r2SCAN run on ordered Cs0.25K0.75F in Pm-3m finished: average electron effective mass = 0.52 m0
PBE0@PBE run on ordered Mg0.5Cd0.5Te in P3m1, (11-20) face, 6.9 Å slab finished: EA = 2.80 eV
r2SCAN run on α-quartz SiO2 in P3121 (remark: doubtful: it includes the strain energy of another functional's geometry) finished: ΔEf = -3.05 eV per atom [experiment: formation enthalpy -910.9 kJ/mol, or -3.147 eV/atom (298 K, Kubaschewski thermochemical tables)]
PBE+D3(BJ) run on BaSeS in Cc, (0 1 0) face, 9.6 Å slab finished: IP = 4.40 eV
vdW-DF-cx run on Ga3NPAs in Cm finished: DOS within ~0.2 eV of EF = 0.014 states/eV per atom
rVV10 run on PaCl5 in C2/c finished: unit-cell parameter a = 7.782 Å, cell parameter along the b axis = 11.27 Å, unit-cell parameter c = 8.488 Å, ∠(a, c) of the conventional cell = 107.1 deg [experiment: a = 7.97, b = 11.35, c = 8.36 Å (X-ray diffraction, on the paper's own axes)]
PBE run on Mo, (001) film, about 8 Å thick, with Nb for the outermost Mo finished: theoretical bandgap energy = 0.00 eV
LDA run on BiTlSeTe in R3m, (11-20) face, 6.5 Å slab finished: mean NN distance = 2.809 Å, slab thickness d between the centres of the outermost atoms = 4.391 Å, minimum atomic pair distance r_min = 2.759 Å
PBEsol run on fluorite-type CoSi2 in Fm-3m, Zn substituting for Co, 1 in 8 finished: DOS within ~0.4 eV of EF = 0.261 states/eV per atom
rev-vdW-DF2 run on NbTaTiC3 in Imm2, (0 1 0) face, 4.4 Å slab finished: work function φ = 3.76 eV
PBE run on AgZr2 in I4/mmm finished: mean atomic volume = 21.5 Å³ per atom [experiment: volume 21.08 Å³/atom (diffraction)]
HSE06@PBE run on HfSSe, sheet finished: EA = 4.73 eV